First-principles data

CaLaCoNbO₆ (space group Pc, monoclinic), at 300 K by r2SCAN+U → a-axis lattice thermal conductivity of a single 100 nm grain 2.2 W/(m K), intragrain lattice thermal conductivity along b for a grain size of 100 nm 2.0 W/(m K), c-axis lattice thermal conductivity of a single 100 nm grain 2.2 W/(m K)
EuI₂ (space group Pbca, orthorhombic), at 300 K by r2SCAN+rVV10 → cubic force at classical thermal amplitudes (% of harmonic) 25, four-phonon percentage of the total scattering rate of heat-carrying phonons 9, coherences' conductivity κ_C as a percentage of total lattice thermal conductivity 25
Mg₃Si₉B₃₆C (space group R3m, rhombohedral) by r²SCAN → average self-force constant of Mg 31 N/m, average self-force constant of Si 284 N/m, average self-force constant of B 339 N/m, average self-force constant of C 483 N/m
gamma-Ca2SiO4 (space group Pnma) by r²SCAN → high-frequency dielectric constant 2.82, ionic permittivity 4.80, index of refraction (n) 1.68, optical birefringence 0.018, reflectivity below the band gap 0.064, electronic polarisability 8.65 Å³ per formula unit [experimental value: refractive index = 1.654 (powder, at 589 nm, greatest principal value, petrographic microscope), size of the birefringence = 0.012 (γ)]
HfZrSi₂O₈ (space group I4̄m2, tetragonal), at 300 K by r²SCAN → cubic force at classical thermal amplitudes (% of harmonic) 12, four-phonon percentage of the total scattering rate of heat-carrying phonons 3, coherences' conductivity κ_C as a percentage of total lattice thermal conductivity 2
Cs3TbF6 (space group Fm-3m) by r²SCAN (remark: has imaginary modes) → high-frequency dielectric constant 2.12, index of refraction (n) 1.46, optical birefringence 0.000, reflectivity below the band gap 0.034, electronic polarisability 16.0 Å³ per formula unit, maximum polar-mode LO frequency ω_LO 445 cm-1
YP₃O₉ (space group Cc, monoclinic), hole carriers by r2SCAN + spin-orbit coupling (remark: The holes are so heavy that they may hop rather than move in bands, which the calculation assumes) → Seebeck coefficient S at T = 900 K and doping concentration 1e+18 cm⁻³ 808 μV/K, Seebeck coefficient S at T = 900 K and doping concentration 1e+19 cm⁻³ 610 μV/K, Seebeck coefficient S at T = 900 K and doping concentration 1e+20 cm⁻³ 411 μV/K, Seebeck coefficient S at T = 900 K and doping concentration 1e+21 cm⁻³ 210 μV/K
Cu₂InGaS₄ (space group I4̄, tetragonal) by r²SCAN → single-axis rms displacement u_rms (Cu, 298 K) 0.124 Å, single-axis rms displacement u_rms (In, 298 K) 0.099 Å, single-axis rms displacement u_rms (Ga, 298 K) 0.093 Å, single-axis rms displacement u_rms (S, 298 K) 0.093 Å
alpha-PtO₂ (space group P3̄m1, trigonal), at 600 K by r2SCAN+rVV10 → a-axis lattice thermal conductivity of a single 100 nm grain 77 W/(m K), intragrain lattice thermal conductivity along b for a grain size of 100 nm 77 W/(m K), c-axis lattice thermal conductivity of a single 100 nm grain 1.8 W/(m K)
CaHfV₂O₈ (space group I4̄m2, tetragonal) by r²SCAN → rms vibrational amplitude of calcium in the c direction at 298 K 0.071 Å, Ca RMS displacement ⊥ c at 298 K 0.075 Å, rms vibrational amplitude of hafnium in the c direction at 298 K 0.060 Å, Hf RMS displacement ⊥ c at 298 K 0.069 Å, rms vibrational amplitude of vanadium in the c direction at 298 K 0.058 Å, V RMS displacement ⊥ c at 298 K 0.069 Å
SnF4 (space group I41/a) by r²SCAN → tin phonon band centre 206 cm-1, fluorine phonon band centre 345 cm-1
LiLa₄AuO₈ (space group Cmmm, orthorhombic) by r²SCAN → lithium phonon band centre 306 cm-1, lanthanum phonon band centre 142 cm-1, gold phonon band centre 150 cm-1, oxygen phonon band centre 366 cm-1